{"formula": "Ge3S5Se", "sg": "P3m1, #156", "xc": "PET-OMat-S+D3(BJ) (machine-learned potential)", "elastic stiffness coefficient c44 [GPa]": 7.18, "ν_VRH": 0.301}
{"formula": "H2Hg", "sg": "P42/mnm, #136", "xc": "PET-MAD-S 1.6 (machine-learned potential)", "elastic stiffness coefficient c44 [GPa]": 3.52, "ν_VRH": 0.293}
{"formula": "In", "sg": "Fm-3m", "xc": "PBE", "elastic stiffness coefficient c44 [GPa]": 8.24}
{"formula": "AlMoTaW5", "sg": "R3m, #160", "xc": "PET-OMat-S (machine-learned potential)", "elastic stiffness coefficient c44 [GPa]": 77.05, "ν_VRH": 0.337, "vL (polycrystal) [km s⁻¹]": 4.847, "speed of sound (shear waves, polycrystal) [km s⁻¹]": 2.405, "Debye temperature from elastic constants [K]": 317.6}
{"formula": "Li2CdPb", "sg": "Fm-3m", "xc": "LDA", "elastic stiffness coefficient c44 [GPa]": 42.98, "ν_VRH": 0.268}
{"formula": "InTe", "sg": "P63/mmc", "case": "at 2 GPa", "xc": "PET-OMat-S+D3(BJ) (machine-learned potential)", "elastic stiffness coefficient c44 [GPa]": 4.53}
{"formula": "Al2La3O9Ru", "sg": "P4/mmm, #123", "xc": "MACE-MPA-0 (machine-learned potential)", "elastic stiffness coefficient c44 [GPa]": 65.29}
{"formula": "Fe3Ni3Sn2", "sg": "P-6m2, #187", "xc": "MACE-MPA-0 (machine-learned potential)", "elastic stiffness coefficient c44 [GPa]": 50.49, "ν_VRH": 0.332, "vL (polycrystal) [km s⁻¹]": 4.817, "speed of sound (shear waves, polycrystal) [km s⁻¹]": 2.417, "Debye temperature from elastic constants [K]": 337.9}
{"formula": "As3Ga4", "sg": "R-3m, #166", "xc": "PET-OMat-S (machine-learned potential)", "elastic stiffness coefficient c44 [GPa]": 6.73, "ν_VRH": 0.446, "vL (polycrystal) [km s⁻¹]": 3.195, "speed of sound (shear waves, polycrystal) [km s⁻¹]": 1.000, "Debye temperature from elastic constants [K]": 124.9}
{"formula": "trigonal Te", "sg": "P3121, #152", "xc": "PET-MAD-S 1.6+D3(BJ) (machine-learned potential)", "elastic stiffness coefficient c44 [GPa]": 27.72, "ν_VRH": 0.310, "measured": "C44 = 31 GPa, Poisson's ratio = 0.33 (hexagonal)"}
{"formula": "Ag3Cu2In", "sg": "P-6m2, #187", "xc": "PET-OMat-S (machine-learned potential)", "elastic stiffness coefficient c44 [GPa]": 32.25}
{"formula": "wurtzite GaSb", "sg": "P63mc, #186", "xc": "PET-OMat-S (machine-learned potential)", "elastic stiffness coefficient c44 [GPa]": 23.81, "ν_VRH": 0.240, "empirical-model Hv [GPa]": 4.133, "vL (polycrystal) [km s⁻¹]": 3.888, "speed of sound (shear waves, polycrystal) [km s⁻¹]": 2.274, "Debye temperature from elastic constants [K]": 241.5, "measured": "GaSb (F-43m): Poisson's ratio = 0.248 (isotropic average of measured elastic constants), longitudinal speed of sound = 4.26 km/s (298 K), transverse speed of sound = 2.52 km/s, Debye temperature = 265 K (bulk value); GaSb (sphalerite, F-43m): Knoop hardness = 4.48 GPa (varies by 0.27 GPa with indenter orientation)"}